Calculated properties

- Sb$_2$C$_4$O$_3$ (P$\bar{3}$, trigonal): r2SCAN+rVV10 mean atomic volume 16.4 Å3/atom
- CoRuO$_4$ (I4$_1$md, tetragonal): r2SCAN+U mean atomic volume 9.6 Å3/atom
- Cu2FeSnS4 (I-42m): DFT (PBE) mean atomic volume 20.1 Å3/atom; vs experiment: volume 19.91 Å³/atom (diffraction)
- KScTi$_2$O$_6$ (Pmc2$_1$, orthorhombic): r2SCAN+U mean atomic volume 11.1 Å3/atom
- BaZr2SnSe6 (P21/m): HSE06+D3 mean atomic volume 25.0 Å3/atom
- Ti$_2$CoGa$_8$ (P4/mmm, tetragonal): r2SCAN meta-GGA mean atomic volume 15.1 Å3/atom
- K$_2$AgFeI$_6$ (C2, monoclinic): r2SCAN+rVV10 mean atomic volume 41.5 Å3/atom
- Na$_2$W$_5$O$_{15}$ (I4mm, tetragonal), ISPIN = 1: r2SCAN meta-GGA mean atomic volume 13.2 Å3/atom
- Sc4CF6 (P42/nmc): r2SCAN meta-GGA mean atomic volume 12.9 Å3/atom
- Rb$_3$Bi$_2$Br$_9$ (R3, rhombohedral): r2SCAN meta-GGA mean atomic volume 41.7 Å3/atom
- Si$_2$H$_6$Te (Pnn2, orthorhombic): r2SCAN+D4 mean atomic volume 16.7 Å3/atom
- NbNSe (P2$_1$3, cubic): r2SCANh mean atomic volume 15.2 Å3/atom